At the HSEsol level, MgBeSiC2 [P2/m] shows a volume of 9.3 Å³ per atom.

According to r²SCAN, B2NU2 [P-6m2] has an energy of formation of -0.79 eV per atom.

At the HSEsol level, Hg3I2S2 [Imma] shows an energy of formation of -0.33 eV per atom.

At the r²SCAN level, Cd2MnI6 [P-31m] shows a magnetisation μ0M in r2SCAN of 0.00 T.

According to r²SCAN, BaTa2O6 (barium metatantalate) [P-31m] (gap: HSE06, wavelength: 589, thickness: 500) has a calculated Kane energy of the transition across the least direct gap of 0.00 eV.

At the r²SCAN+rVV10 level, CdSb2Sn [Pmc21] shows an energy of formation of -0.03 eV per atom.

According to r²SCAN, Cl2CsCu [Cmcm] has an energy of formation of -1.42 eV per atom.

According to r²SCAN, RbTiH4 [P-4m2] has a calculated least direct gap of 0.26 eV.

According to GGA-PBE, 3R-copper indium oxide has a volume of 14.2 Å³ per atom. Measurements on it find a volume of 13.60 Å³/atom (diffraction).

At the HSE level, Li2(OH)Cl (lithium hydroxide chloride) [Cmcm] shows a calculated least direct gap of 7.08 eV.

According to DD-r²SCANH with spin-orbit coupling, Cs2PtF6 (cesium hexafluoroplatinate(IV)) [P-3m1] has a calculated band gap of 8.01 eV.

At the r²SCAN level, Ba2MnRuO6 [R-3m] shows a net moment of 0.10 μB per atom.